Computed values

[rVV10] MoS3 in Pnma: volume = 25 Å3/atom
[AM05] InTi4GeC2 in P-6m2, hexagonal (remark: doubtful: it includes the strain energy of another functional's geometry): formation energy per atom = -0.8 eV per atom
[DFT-PBEsol] HfAuZn2 in F-43m: volume = 16 Å3/atom
[hybrid DFT (HSE06)] Mg2Rb2H4ClF in I4/mmm, tetragonal (remark: doubtful: it includes the strain energy of another functional's geometry): formation energy per atom = -1.0 eV per atom
[HISS] ordered In0.25Al0.75As in Pmm2, orthorhombic: calculated band gap Eg = 2.2 eV
[rVV10] HfCl2IBr in Pc, monoclinic: hole conductivity effective mass (directional harmonic mean) = 1.674 m_0, GH = 6.70 GPa, E_Hill = 17.34 GPa, maximum zone-centre vibrational frequency of the computational cell = 289.4 cm⁻¹, excess enthalpy over a mechanical mixture of P2/c HfCl2Br2 and P2/c HfCl2I2 = 3.982 meV atom⁻¹, Hill-averaged Poisson ratio = 0.295
[DFT-PBEsol] HgMgLi2F6 in R3, rhombohedral, under uniaxial strain of +3% in the [0001] direction: frequency of the lowest Γ-point optical mode (negative values denote imaginary frequencies) = 97.89 cm⁻¹, average high-frequency dielectric constant = 2.532, n_avg (long-wavelength limit, mean over directions) = 1.591, signed birefringence (nε − nω) = -0.007
[SevenNet-0 (machine-learned potential)] Bi2Mn2Ca in P-3m1, trigonal (remark: not the ground state): frequency of the lowest Γ-point optical mode (negative values denote imaginary frequencies) = 23.47 cm⁻¹
[hybrid DFT (HSE06)] cubic perovskite BaNbO3 in Pm-3m: volume = 14 Å3/atom [experiment: volume 13.18 Å³/atom (diffraction)]
[DFT (r2SCAN)] In2CN2O2 in P63/mmc, hexagonal: frequency of the lowest Γ-point optical mode (negative values denote imaginary frequencies) = 19.20 cm⁻¹, average high-frequency dielectric constant = 4.386, n_avg (long-wavelength limit, mean over directions) = 2.094, signed birefringence (nε − nω) = 0.392
[PET-OMat-S (machine-learned potential)] Pt5Ge in C2/m, monoclinic: formation energy per atom = -0.2 eV per atom
[hybrid DFT (HSE06)] Heusler Co2MnSi in Fm-3m, cubic, +0.5% (001) biaxial strain: frequency of the lowest Γ-point optical mode (negative values denote imaginary frequencies) = 271.8 cm⁻¹
[vdW-DF-cx] Heusler SnCo2Hf: electronic DOS in a window of about ±0.2 eV centered on the Fermi energy = 0.535 states/eV per atom, average vF = 2.558 10⁵ m/s, electron spin polarization in an energy window around EF = -13.48 %, maximum local spin moment = 1.000 Bohr magnetons
[r²SCAN+rVV10] CoPt8 in I4/mmm, +0.75% biaxial strain in the (001) plane: magnetic moment per atom = 0.5 μ_B/atom
[MACE-MPA-0 (machine-learned potential)] PtMo2Ti in F-43m, cubic: B0 = 234 GPa
[hybrid DFT (HSE06)] Ga3PdIr2 in P4/mmm, tetragonal, shear strain of +1.5% between the [100] and [001] directions: frequency of the lowest Γ-point optical mode (negative values denote imaginary frequencies) = 47.76 cm⁻¹
[M06-HF] IrAgTl2Cl6 in P-3m1, trigonal: calculated Eg^dir = 9.436 eV
[DFT (r2SCAN)] ZnPtTi in Cmcm, orthorhombic: formation energy per atom = -0.8 eV per atom
[DFT (r2SCAN)] Zn5HgS4Se2 in P3m1, trigonal: calculated Eg^dir = 1.316 eV
[r²SCAN+D3(BJ)-ATM] Al7GaN4As4 in R3m, rhombohedral, at the lattice parameters of GaAl7N4P4: electronic DOS in a window of about ±0.4 eV centered on the Fermi energy = 0.090 states/eV per atom
[DFT (LDA)] NiPt2Hf in P4/mmm, tetragonal: volume = 14 Å3/atom
[DFT-PBEsol] Zn4MgSe3Te2 in R3m, rhombohedral, +2% (0001) biaxial strain: frequency of the lowest Γ-point optical mode (negative values denote imaginary frequencies) = 26.89 cm⁻¹
[PBEsol+DMFT] Ni8Sn in I4/mmm: maximum dynamically screened moment of a d shell in the paramagnetic state = 0.241 Bohr magnetons, maximum instantaneous local moment of a d shell = 1.024 Bohr magnetons, effective mass enhancement = 2.004
[BEEF-vdW] Fe2SnI6 in C2/m, monoclinic: magnetic moment per atom = 0.9 μ_B/atom
[MACE-MPA-0 (machine-learned potential)] Ir4P4Te3S in R3, rhombohedral, +3% (0001) biaxial strain: frequency of the lowest Γ-point optical mode (negative values denote imaginary frequencies) = 93.52 cm⁻¹
[DFT-PBEsol] Co2Ti2Dy in I4/mmm, tetragonal: volume = 16 Å3/atom
[DFT-PBEsol] KCsS in F-43m, cubic (remark: doubtful): hole conductivity effective mass (directional harmonic mean) = 2.155 m_0
[hybrid DFT (HSE06)] TiMg2Se4 in Fd-3m, cubic, P = 1.5 GPa: calculated Eg^dir = 2.335 eV
[optB86b-vdW] δ-MoN in P63mc, hexagonal: electronic DOS in a window of about ±0.4 eV centered on the Fermi energy = 0.412 states/eV per atom
[DFT-PBEsol] InGa5As6 in P3m1: volume = 24 Å3/atom
[BEEF-vdW] Ti3Ge in I4/mmm, tetragonal: single-crystal elastic constant C13 = 78.73 GPa, single-crystal elastic constant C33 = 209.1 GPa, single-crystal elastic constant C44 = 83.86 GPa, Hill-averaged Poisson ratio = 0.281
[HSE06+D3(BJ)] TaS2 in R-3m, -0.8% biaxial strain in the (0001) plane: volume = 18 Å3/atom [experiment: unstrained TaS2 (Fmm2): volume 35.06 Å³/atom (diffraction)]